{"formula": "SrAgSF", "sg": "P4/nmm", "xc": "WC", "calculated lowest direct bandgap [eV]": 1.139}
{"formula": "molybdenum diselenide", "case": "freestanding sheet, using the MoS2 cell parameters", "xc": "DFT (PBE)", "calculated lowest direct bandgap [eV]": 1.902}
{"formula": "ordered GaSe0.5S0.5", "case": "freestanding sheet, biaxially strained in plane by +1%", "xc": "HSE06@PBE", "calculated lowest direct bandgap [eV]": 2.744}
{"formula": "SiO2", "sg": "Cc", "measured": "SiO2 (P42/mnm): optical gap 8.75 eV (single crystal, 290 K, optical absorption threshold)", "xc": "HSE06@PBE", "calculated lowest direct bandgap [eV]": 7.426}